ordered Sn0.3Ge0.4Si0.3 (space group Cm, no. 8), neutral Si monovacancy (V_Si) (next to 1 Ge and 3 Si), 30-atom cell, from the pure elements; PBEsol (remark: doubtful); defect formation enthalpy ΔHf: 0.81 eV
ordered In0.5Al0.5Se0.5Te0.5 (space group P3m1, no. 156); rev-vdW-DF2; unit-cell parameter a: 4.056 angstrom; cell length c: 17.22 angstrom
Pt2CuAl6 (space group I4/mmm, no. 139); SevenNet-0 (machine-learned potential); incompressibility: 111 GPa
Cr3CoS4Br4 (space group Amm2, no. 38), 2D sheet, 2 layers; rev-vdW-DF2; average nearest-neighbour interatomic distance: 2.369 angstrom; thickness between the outermost atoms: 13.59 angstrom; average interlayer distance d: 7.988 angstrom
ferroelectric LiNbO3 (space group R3c), W substituting for Nb, 1 in 8; PBE (remark: doubtful); total magnetization of the cell: 0.332 μ_B; largest single-site spin moment (m_max): 0.139 μ_B
cubic BAs(110) slab, 10.2 Å film; r2SCAN+D3(BJ); E_vac − E_CBM: 4.68 eV
ordered ScSb3Se0.5S0.5Te5, 2D sheet; r2SCAN; theoretical band gap: 0.87 eV
VNi2, film with its surfaces parallel to the (001) planes, about 8 Å thick; r2SCAN; work function: 4.95 eV
ordered Sb2Se0.5Te2.5 (space group P-1, no. 2), neutral Sb interstitial (Sb_i), 30-atom cell, from the pure elements; PET-OMat-S (machine-learned potential) (remark: doubtful: it includes the strain energy of another functional's geometry); defect formation enthalpy ΔHf: 2.21 eV
CuV2O6 (space group P-1), neutral O vacancy (site 3 of 3), 36-atom cell; PBEsol; average outward displacement of the defect's nearest neighbors: 0.166 angstrom; maximum host-atom displacement: 0.560 angstrom
ordered In0.5Al0.5P0.5Sb0.5 (space group P3m1, no. 156), neutral antisite Al on the P sublattice (Al_P), 36-atom cell; vdW-DF-cx (remark: doubtful: the moment doesn't fit the electron count, so bands are partly filled on this k-mesh); theoretical energy gap between occupied and unoccupied states: 0.000 eV
BaZrTe6 (space group Amm2, no. 38), neutral Te interstitial (Te_i), 32-atom cell, from the pure elements; PBE+D3(BJ); defect formation enthalpy ΔHf: 1.25 eV
ordered In0.8Ga0.2P(11-20) slab (space group R3m, no. 160), 6.2 Å film; r2SCAN; theoretical minimum vertical band gap: 1.117 eV [experiment: bulk In0.8Ga0.2P (alloy, F-43m): band gap = 1.54 eV (single crystal, 300 K, direct, absorption)]
CoNiCu(110) slab (space group Imm2, no. 44), 10.1 Å film; PBEsol; average nearest-neighbour interatomic distance: 2.414 angstrom; film thickness measured between the outermost atomic centers: 8.211 angstrom; minimum interatomic distance: 2.350 angstrom
wurtzite AlN (space group P63mc); PBE; stiffness matrix element C44: 111.3 GPa; polycrystalline Poisson's ratio ν (Hill average): 0.242; vL (polycrystal): 10.52 km s⁻¹; aggregate shear-wave velocity VS: 6.137 km s⁻¹; θD^el: 921.2 K [experiment: C44 = 125 GPa (wurtzite, 298 K), Poisson's ratio = 0.24 (ceramic), longitudinal speed of sound = 11 km/s, transverse speed of sound = 6360 m/s, Debye temperature = 1150 K (298 K)]
CdGeBr6 (space group R3), sheet, 1 layer; LDA; E_vac − E_CBM: 5.44 eV
ordered InSb0.5As0.25P0.25 (space group P-42m, no. 111); PBE (remark: doubtful); Hill shear modulus: 19.12 GPa; modulus of elasticity (Hill average): 50.05 GPa; polycrystalline Poisson's ratio ν (Hill average): 0.309; Vickers hardness HV from an empirical formula: 2.886 GPa; vL (polycrystal): 3.639 km s⁻¹; aggregate shear-wave velocity VS: 1.912 km s⁻¹
ordered NaZn0.5Hg0.5As (space group P-4m2, no. 115); r2SCAN+SOC (remark: doubtful: it includes the strain energy of another functional's geometry); ΔH_mix relative to NaZnAs (P4/nmm) and NaHgAs (P4/nmm): 28.86 meV per atom
W(111) slab, 7.3 Å film; WC; theoretical band gap: 0.00 eV [experiment: bulk W (Im-3m): band gap = 0 eV (a metal, no gap)]
3C-SiC(110) slab, 15.5 Å film, hydrogen-capped; HSE06@PBE; E_vac − E_CBM: 3.04 eV
Heusler compound CrRu2Si(110) slab, 4.1 Å film; PBEsol (remark: not the ground state; doubtful); electronic density of states near the Fermi level (within about 0.2 eV): 0.739 states/eV per atom
Mo6IrPt (space group Pm-3, no. 200), Ag substituting for Pt (Ag_Pt), 1 in 4; PBE; unit-cell parameter a: 5.004 angstrom; average distance from the dopant site to its 12 nearest neighbors: 2.811 angstrom; volume change per atom: 0.251 %
In6PAs3Sb2 (space group P3m1, no. 156), Cd substituting for In (Cd_In) (site 1 of 6), 1 in 18; PBE (remark: doubtful: the moment doesn't fit the electron count, so bands are partly filled on this k-mesh); total magnetization of the cell: 0.778 μ_B; largest single-site spin moment (m_max): 0.053 μ_B
HfNbAlC (space group P-3m1, no. 164); PBE; stiffness matrix element C33: 270.1 GPa; stiffness matrix element C44: 120.0 GPa
KYCdAs2 (space group Cmc2_1, no. 36); PBEsol; theoretical band gap: 0.66 eV
scheelite-type NaO4I(001) slab (space group I4_1/a, no. 88), 8.5 Å film; PET-OMat-S (machine-learned potential); surface energy per unit area: 0.15 J m⁻²
high-temperature clinoenstatite (MgSiO3), (001) face, 9.9 Å film; PBEsol+D3(BJ); E_vac − E_CBM: 3.36 eV
orthorhombic Co2Si(100) slab, 4.9 Å film; PBE; electronic density of states near the Fermi level (within about 0.2 eV): 1.183 states/eV per atom; electron spin polarization in an energy window around EF: -60.13 %; largest single-site spin moment (m_max): 1.527 μ_B
thortveitite-type In2Ge2O7 (space group C2/m, no. 12); PBEsol+D3(BJ); heat of formation: -1.73 eV atom⁻¹
Na3Bi (space group Fm-3m), neutral Na vacancy (next to 4 Bi and 4 Na), 32-atom cell; r2SCAN; average outward displacement of the defect's nearest neighbors: -0.491 angstrom; maximum host-atom displacement: 1.028 angstrom
TeS3 (space group Im-3m), (111) surface, 6.4 Å film; PBEsol (remark: doubtful: it includes the strain energy of another functional's geometry); surface energy per unit area: 0.65 J m⁻²
Fe2InSb (space group P-6m2), P substituting for Sb (6-fold site), 11.1% P; PBEsol; electronic density of states near the Fermi level (within about 0.4 eV): 0.855 states/eV per atom; electron spin polarization in an energy window around EF: -28.69 %; total magnetization of the cell: 33.57 μ_B; largest single-site spin moment (m_max): 2.081 μ_B